{"compound": "BiKSCl₂", "space_group": "P2₁/m", "method": "r²SCAN", "E_f [eV atom⁻¹]": -1.3}
{"compound": "RbWF7", "space_group": "P63mc", "method": "PBE", "V/N [Å³ per atom]": 28}
{"compound": "Sb₂TeI", "space_group": "R3̄m", "method": "HSE06", "calculated minimum direct band gap [eV]": 0.50}
{"compound": "Fe₅Tl₃O₉", "space_group": "P1̄", "method": "r²SCAN", "net spin moment [μB per atom]": 0.0}
{"compound": "SnLa₂Te₃", "space_group": "P2₁/m", "method": "HSEsol", "V/N [Å³ per atom]": 31}
{"compound": "Pt₂LaKO₆", "space_group": "C2/m", "method": "r²SCAN+rVV10", "theoretical density [g/cm3]": 6.41, "E_hull (compound itself excluded from the hull) [meV atom⁻¹]": 182, "cohesive energy of the solid [eV atom⁻¹]": 4.97}
{"compound": "CrBeO₃", "space_group": "Pnma", "method": "r²SCAN+U", "theoretical density [g/cm3]": 4.16, "DOS at E_F [per eV per atom]": 0.079}
{"compound": "Os₃Mn₃Si₂P", "space_group": "P6̄2m", "method": "r²SCAN", "net spin moment [μB per atom]": 1.4}
{"compound": "Sn₂Ti₆N", "space_group": "P3̄m1", "method": "PBEsol", "net spin moment [μB per atom]": 0.0}
{"compound": "Ti₂UO₆", "space_group": "C2/m", "method": "r²SCAN+rVV10", "remark": "the magnetic order is undecided", "net spin moment [μB per atom]": 0.2}
{"compound": "CsKRuO4", "space_group": "P-3m1", "method": "r²SCAN", "theoretical density [g/cm3]": 3.96, "cohesive energy of the solid [eV atom⁻¹]": 4.20}
{"compound": "H₃O₇UP", "space_group": "P2₁", "method": "r²SCAN+rVV10", "calculated energy gap [eV]": 2.5}
{"compound": "Pd₂Nb₅B₁₂", "space_group": "Immm", "method": "r²SCAN", "V/N [Å³ per atom]": 9}
{"compound": "Na2RuNbO6", "space_group": "R-3", "method": "r²SCAN", "V/N [Å³ per atom]": 13}
{"compound": "Sr₂Cs₃Cl₇", "space_group": "I4/mmm", "method": "HSE06", "calculated energy gap [eV]": 6.2}
{"compound": "SnEuSr₂S₄", "space_group": "P4/mmm", "method": "HSE06", "calculated energy gap [eV]": 0.9}
{"compound": "RuCoBa₂O₆", "space_group": "P3̄m1", "method": "a learned potential, on a structure that the potential relaxed and DFT didn't", "equilibrium volume V_0 from ML force field relaxation only (no DFT relaxation) [Å³ per atom]": 13.60, "formation energy from a machine-learning potential on its own relaxed structure without DFT relaxation [eV atom⁻¹]": -2.057, "machine-learned force field energy above the hull of competing phases (MLFF-optimised geometry, not optimised by DFT) [meV atom⁻¹]": 17}
{"compound": "TiCu₂BaSe₄", "space_group": "P2/c", "method": "HSEsol", "V/N [Å³ per atom]": 26}
{"compound": "WNa₂S₄", "space_group": "P4̄2₁c", "method": "PBE", "net spin moment [μB per atom]": 0.0}
{"compound": "NaSi₆", "space_group": "Cmcm", "method": "r²SCAN", "net spin moment [μB per atom]": 0.0}
{"compound": "AgAl2Cl7", "space_group": "P2/c", "method": "r²SCAN+rVV10", "calculated energy gap [eV]": 4.4}
{"compound": "NaCsSe", "space_group": "P6₃/mmc", "method": "r²SCAN+rVV10", "E_f [eV atom⁻¹]": -1.3}
{"compound": "Na2AuSb", "space_group": "Cmcm", "observed": "volume = 25.62 Å³/atom (diffraction)", "method": "r²SCAN", "V/N [Å³ per atom]": 26}
{"compound": "ZnK₂I₄", "space_group": "P2₁", "method": "r²SCAN", "high-frequency dielectric constant ε_∞ (r2SCAN)": 3.05}
{"compound": "InCsP₂", "space_group": "P4̄2₁m", "method": "r²SCAN+rVV10", "V/N [Å³ per atom]": 31}
{"compound": "B2 FeSi", "observed": "FeSi (P213): formation enthalpy = -78.659 kJ/mol (298 K)", "method": "r²SCAN+rVV10", "E_f [eV atom⁻¹]": -0.3}
{"compound": "MoCdTeO₆", "space_group": "P4̄2₁m", "observed": "volume = 14.07 Å³/atom (293 K, diffraction)", "method": "r²SCAN", "V/N [Å³ per atom]": 14}
{"compound": "3R-WSe₂", "observed": "WSe2 (P63/mmc): volume = 20.26 Å³/atom (diffraction)", "method": "r²SCAN+D4", "V/N [Å³ per atom]": 21}
{"compound": "ZnBaGe", "space_group": "P6̄m2", "method": "r²SCAN", "net spin moment [μB per atom]": 0.0}
{"compound": "MnRbO₂", "space_group": "Pmn2₁", "method": "r²SCAN+U+rVV10", "net spin moment [μB per atom]": 0.0}
{"compound": "IrRhMn", "space_group": "Imm2", "method": "r²SCAN", "E_f [eV atom⁻¹]": -0.2}
{"compound": "Li₂SiO₃", "space_group": "C2/m", "observed": "Li2SiO3 (Cmc21): formation enthalpy = -1649.5 kJ/mol (single crystal, 298.15 K)", "method": "r²SCAN0", "E_f [eV atom⁻¹]": -2.7}